Calculated properties

r²SCAN run on CoPtNi2Si5 (space group P3m1), Ge substituting for Si (site 5 of 5), 1 in 20 finished: unit-cell edge length a = 3.739 Å, lattice parameter c = 9.954 Å, average distance from the impurity site to the 4 nearest atoms = 2.351 Å, per-atom volume change ΔV/V_0 = 0.735 %
r²SCAN run on L12 Ni3Al, Mn-on-Al substitution, 1 in 8 finished: unit-cell edge length a = 3.531 Å, average distance from the impurity site to the 12 nearest atoms = 2.508 Å, per-atom volume change ΔV/V_0 = 0.374 %
r²SCAN run on TaWS3Se, N substituting for S (site 1 of 3) in a sheet, 1 in 18 finished: unit-cell edge length a = 3.288 Å, unit cell dimension b = 5.699 Å, distance between the outermost atomic planes = 3.506 Å, average distance from the impurity site to the 3 nearest atoms = 2.010 Å, areal strain based on area per atom = -0.958 %
r²SCAN run on tetragonal TaSiC2 (space group P-4m2, #115), Zr-on-Ta substitution, 1 in 8 finished: unit-cell edge length a = 3.241 Å, lattice parameter c = 9.399 Å, average distance from the impurity site to the 4 nearest atoms = 2.172 Å, per-atom volume change ΔV/V_0 = 1.001 %
r²SCAN run on blue gold (AuIn2), Li-on-Au substitution, 1 in 8 finished: unit-cell edge length a = 6.559 Å, average distance from the impurity site to the 8 nearest atoms = 2.792 Å, per-atom volume change ΔV/V_0 = -0.332 %
r²SCAN run on hexagonal intermetallic MgPd2Ga (space group P63/mmc, #194) finished: unit-cell edge length a = 4.259 Å, lattice parameter c = 8.428 Å
r²SCAN run on SrCu2O3 (space group Cmmm), In substituting for Sr, 1 in 6 finished: unit-cell edge length a = 3.938 Å, unit cell dimension b = 11.43 Å, lattice parameter c = 3.423 Å, average distance from the impurity site to the 8 nearest atoms = 2.397 Å, per-atom volume change ΔV/V_0 = -2.695 %
r²SCAN run on orthorhombic ordered ScSe0.8S0.2 (space group Immm, #71) finished: unit-cell edge length a = 3.818 Å, unit cell dimension b = 5.412 Å, lattice parameter c = 19.18 Å, theoretical density = 4.798 g/cc, mean nearest-neighbour distance = 2.670 Å, shortest interatomic distance d_min = 2.580 Å
r²SCAN run on rhombohedral In4AlN3P2 (space group R3m, #160), C-on-N substitution (next to 4 In), 11.1% C finished: unit-cell edge length a = 3.660 Å, lattice parameter c = 46.94 Å, average distance from the impurity site to the 4 nearest atoms = 2.184 Å, per-atom volume change ΔV/V_0 = 0.344 %
r²SCAN run on trigonal TiSi2 (titanium silicide) (space group P3212, #153) finished: unit-cell edge length a = 4.708 Å, lattice parameter c = 6.557 Å
r²SCAN run on hexagonal La2IrGe3 (lanthanum iridium germanide) (space group P6/mmm, #191), Cu-on-Ir substitution, 1 in 4 finished: unit-cell edge length a = 8.526 Å, lattice parameter c = 4.365 Å, average distance from the impurity site to the 3 nearest atoms = 2.407 Å, per-atom volume change ΔV/V_0 = -0.242 %
r²SCAN run on monoclinic intermetallic MnCoPt2Ni2 (space group P2/m, #10) finished: unit-cell edge length a = 4.438 Å, unit cell dimension b = 2.713 Å, lattice parameter c = 6.451 Å, theoretical density = 13.31 g/cc, mean nearest-neighbour distance = 2.578 Å, ∠(a, c) of the conventional cell = 93.34 deg
r²SCAN run on Cu2HgSnS2Se2 (space group C2) finished: unit-cell edge length a = 12.55 Å, unit cell dimension b = 5.716 Å, lattice parameter c = 5.731 Å
r²SCAN run on monoclinic K2NaBP2 (space group C2/m, #12) finished: unit-cell edge length a = 12.54 Å, unit cell dimension b = 4.981 Å, lattice parameter c = 12.09 Å; vs experiment: a = 12.561, b = 5.003, c = 12.092 Å (diffraction, on the paper's own axes)
r²SCAN run on rhombohedral Sc7CoCl12 (scandium cobalt chloride) (space group R-3, #148) finished: unit-cell edge length a = 13.23 Å, lattice parameter c = 9.248 Å
HSE06 run on trigonal Pb2CdTe3 (lead cadmium telluride) (space group P-3m1, #164) finished: unit-cell edge length a = 4.508 Å, lattice parameter c = 11.01 Å, theoretical density = 7.794 g/cc, mean nearest-neighbour distance = 3.152 Å, shortest interatomic distance d_min = 3.074 Å
r²SCAN run on hexagonal intermetallic Hf3Pt2NiAl3 (space group P-62m, #189) finished: unit-cell edge length a = 7.049 Å, lattice parameter c = 3.504 Å, theoretical density = 11.73 g/cc, mean nearest-neighbour distance = 2.623 Å, average bond length from Hf to its 11 closest atoms = 2.919 Å
r²SCAN run on cubic intermetallic Pd3In7 (space group Im-3m, #229), Ga-on-Pd substitution, 1 in 12 finished: unit-cell edge length a = 9.529 Å, average distance from the impurity site to the 9 nearest atoms = 2.900 Å, per-atom volume change ΔV/V_0 = 0.936 %
r²SCAN run on orthorhombic Rb2AgBr3 (rubidium silver bromide) (space group Pnma, #62), Hg-on-Ag substitution, 1 in 8 finished: unit-cell edge length a = 9.628 Å, unit cell dimension b = 4.726 Å, lattice parameter c = 18.78 Å, average distance from the impurity site to the 4 nearest atoms = 2.923 Å, per-atom volume change ΔV/V_0 = 1.097 %
r²SCAN run on cubic intermetallic TiRuAl2 (space group F-43m, #216), Sc-on-Ti substitution, 1 in 16 finished: unit-cell edge length a = 6.128 Å, average distance from the impurity site to the 8 nearest atoms = 2.723 Å, per-atom volume change ΔV/V_0 = 0.557 %
HSE06 run on monoclinic CsAsH2 (space group Cm, #8) finished: unit-cell edge length a = 8.442 Å, unit cell dimension b = 5.931 Å, lattice parameter c = 4.504 Å, theoretical density = 3.091 g/cc, mean nearest-neighbour distance = 1.955 Å, ∠(a, c) of the conventional cell = 89.56 deg
r²SCAN run on tetragonal HfCo2B2 (hafnium cobalt boride) (space group I4/mmm, #139), Rh-on-Co substitution, 10% Rh finished: unit-cell edge length a = 3.467 Å, lattice parameter c = 8.494 Å, average distance from the impurity site to the 4 nearest atoms = 2.142 Å, per-atom volume change ΔV/V_0 = 2.059 %
r²SCAN run on monoclinic intermetallic Co3Cu2 (space group Cm, #8), Pt-on-Cu substitution (next to 10 Co and 2 Cu), 1 in 12 finished: unit-cell edge length a = 9.336 Å, unit cell dimension b = 2.490 Å, lattice parameter c = 9.709 Å, average distance from the impurity site to the 12 nearest atoms = 2.554 Å, per-atom volume change ΔV/V_0 = 1.436 %
r²SCAN run on rhombohedral CoPdGe2Si2 (space group R3m, #160), Al-on-Si substitution (4-fold site), 1 in 8 finished: unit-cell edge length a = 3.934 Å, lattice parameter c = 20.42 Å, average distance from the impurity site to the 4 nearest atoms = 2.498 Å, per-atom volume change ΔV/V_0 = 0.462 %